Simulation summary

MgGeN$_{2}$ (R3m, #160), biaxially strained by -1.2% in the (0001) plane
functional: DFT-PBEsol
single-crystal elastic constant C33: 317.9 GPa
single-crystal elastic constant C44: 49.00 GPa
energy difference ΔE with respect to the unstrained lattice: 3.888 meV per atom
direction-averaged in-plane stress σ$_{ip}$ (positive for tension): -4.179 GPa
Hill-averaged Poisson ratio: 0.296
v$_{L}$ (polycrystal): 7.437 km/s

ZnO, at p = 4 GPa
functional: DFT-PBEsol
single-crystal elastic constant C33: 229.3 GPa
single-crystal elastic constant C44: 32.32 GPa
Hill-averaged Poisson ratio: 0.398
v$_{L}$ (polycrystal): 6.016 km/s
polycrystalline transverse sound velocity: 2.476 km/s
Debye temperature Θ$_{D}$ from the average sound velocity: 369.6 K
measured: ZnO (P63mc) at ambient pressure: C33 = 210.9 GPa (single crystal, 300 K), transverse speed of sound = 2.945 km/s (300 K), Debye temperature = 414 K (calorimetric, T→0 limit from published cryogenic heat capacities); ZnO (wurtzite, P63mc) at ambient pressure: C44 = 42 GPa, Poisson's ratio = 0.35 (single crystal, average computed from measured stiffnesses); ZnO (zincite, P63mc) at ambient pressure: longitudinal speed of sound = 6.4 km/s

wurtzite AgBr (P6$_{3}$mc, #186)
functional: DFT-PBEsol
single-crystal elastic constant C33: 43.10 GPa
single-crystal elastic constant C44: 3.48 GPa
Hill-averaged Poisson ratio: 0.448
v$_{L}$ (polycrystal): 2.787 km/s
polycrystalline transverse sound velocity: 0.853 km/s
Debye temperature Θ$_{D}$ from the average sound velocity: 94.30 K
measured: AgBr (Fm-3m): longitudinal speed of sound = 2.9 km/s, Debye temperature = 140 K (calorimetric, fit at T near theta/2); AgBr (NaCl type, Fm-3m): Poisson's ratio = 0.397 (polycrystal, Voigt average from single-crystal elastic constants)

ScCu$_{2}$Si$_{2}$ (I4/mmm, #139)
functional: DFT-PBEsol
single-crystal elastic constant C33: 246.3 GPa
single-crystal elastic constant C44: 87.12 GPa
Hill-averaged Poisson ratio: 0.270
v$_{L}$ (polycrystal): 6.590 km/s
polycrystalline transverse sound velocity: 3.700 km/s
Debye temperature Θ$_{D}$ from the average sound velocity: 505.2 K

AlB$_{2}$N$_{3}$ (I$\bar{4}$m2, #119), biaxially strained by -0.8% in the (001) plane
functional: DFT-PBEsol
single-crystal elastic constant C33: 634.1 GPa
single-crystal elastic constant C44: 238.0 GPa
energy difference ΔE with respect to the unstrained lattice: 1.869 meV per atom
direction-averaged in-plane stress σ$_{ip}$ (positive for tension): -5.050 GPa
Hill-averaged Poisson ratio: 0.213
v$_{L}$ (polycrystal): 13.26 km/s

argutite (GeO$_{2}$)
functional: DFT-PBEsol
single-crystal elastic constant C33: 534.6 GPa
single-crystal elastic constant C44: 140.9 GPa
Hill-averaged Poisson ratio: 0.260
v$_{L}$ (polycrystal): 8.112 km/s
polycrystalline transverse sound velocity: 4.622 km/s
Debye temperature Θ$_{D}$ from the average sound velocity: 723.7 K
measured: C33 = 599.4 GPa (rutile structure, 298 K), C44 = 161.5 GPa (single crystal, ultrasonics), Poisson's ratio = 0.26 (tetragonal), longitudinal speed of sound = 8.56 km/s (rutile, 298 K), transverse speed of sound = 4.9 km/s (rutile, 298 K), Debye temperature = 870 K (tetragonal)

alpha-GeTe (R3m, #160), at p = 1 GPa
functional: DFT-PBEsol
single-crystal elastic constant C33: 65.77 GPa
single-crystal elastic constant C44: 48.72 GPa
Hill-averaged Poisson ratio: 0.202
v$_{L}$ (polycrystal): 3.913 km/s
polycrystalline transverse sound velocity: 2.390 km/s
Debye temperature Θ$_{D}$ from the average sound velocity: 266.6 K
measured: GeTe (R3m) at ambient pressure: Poisson's ratio = 0.27 (resonant ultrasound spectroscopy at room temperature), longitudinal speed of sound = 3.3 km/s (polycrystal, resonant ultrasound spectroscopy), Debye temperature = 166 K (calorimetric, from liquid-helium-range heat capacity); GeTe (rhombohedral, R3m) at ambient pressure: transverse speed of sound = 1.959 km/s (ceramic, 300 K, ultrasonic flaw detector)

GaBP$_{2}$ (P3m1, #156), biaxially strained by +1% in the (0001) plane
functional: DFT-PBEsol
single-crystal elastic constant C33: 301.3 GPa
single-crystal elastic constant C44: 65.66 GPa
energy difference ΔE with respect to the unstrained lattice: 2.218 meV per atom
direction-averaged in-plane stress σ$_{ip}$ (positive for tension): 2.531 GPa
Hill-averaged Poisson ratio: 0.198
v$_{L}$ (polycrystal): 7.502 km/s

tetragonal TlInSe$_{2}$ (I4/mcm, #140)
functional: DFT-PBEsol
single-crystal elastic constant C33: 78.85 GPa
single-crystal elastic constant C44: 12.93 GPa
Hill-averaged Poisson ratio: 0.288
v$_{L}$ (polycrystal): 2.615 km/s
polycrystalline transverse sound velocity: 1.427 km/s
Debye temperature Θ$_{D}$ from the average sound velocity: 157.6 K
measured: C33 = 83.54 GPa (single crystal, ultrasonic pulse-echo overlap), C44 = 11.88 GPa (single crystal, ultrasonic pulse-echo overlap)